D03 triiron silicide was studied in PBEsol, where its DOS near EF (about ±0.2 eV) equals 0.778 states/eV per atom, its ⟨vF⟩ equals 2.493 10⁵ m/s, its spin polarization ratio near the Fermi energy equals -8.49 % and its largest single-site spin moment (m_max) equals 2.531 Bohr magnetons. In the lab, it shows an ordered moment of 1.2 μB (for Fe).

Ag₂Cu₃AuSn₂ (Pm, #6) (+1% biaxial strain in the (001) plane, other dimensions held) was studied in revPBE, where its DOS near EF (about ±0.2 eV) equals 0.272 states/eV per atom.

rocksalt yttrium monoantimonide (Fm3̄m, #225) (on the lattice of YBi) was studied in r2SCAN, where its DOS near EF (about ±0.2 eV) equals 0.102 states/eV per atom, its GH equals 36.18 GPa, its Hill-averaged Young's modulus equals 87.96 GPa, its stiffness matrix element C11 equals 120.0 GPa, its stiffness matrix element C12 equals 17.36 GPa and its stiffness matrix element C44 equals 28.55 GPa.

Within LDA, NbTi₃Si₂Ge₂ (Pmmm, #47) (-2% uniaxial strain along [001]) is found to have a DOS near EF (about ±0.2 eV) of 0.590 states/eV per atom, an E(ε) − E(0) of 2.549 meV per atom and a uniaxial stress (+ tensile, − compressive) of -2.756 GPa.

Within LDA, ε-TiH2 (I4/mmm) (+0.8% biaxial strain in the (001) plane) is found to have a DOS near EF (about ±0.2 eV) of 0.358 states/eV per atom and a ⟨vF⟩ of 2.635 10⁵ m/s.

Within PBE+SOC, a two-dimensional (2D) nanosheet of TaMoSe₄ (on the lattice of TaMoS4) is found to have a DOS near EF (about ±0.2 eV) of 0.702 states/eV per atom.

ZrMoCN (P3̄m1, #164) was studied in PBE, where its DOS near EF (about ±0.2 eV) equals 0.576 states/eV per atom.

ordered Si₀.₅Ge₀.₃Sn₀.₂ (R3m, #160) (-0.75% biaxial strain in the (0001) plane) was studied in WC, where its DOS near EF (about ±0.2 eV) equals 0.079 states/eV per atom.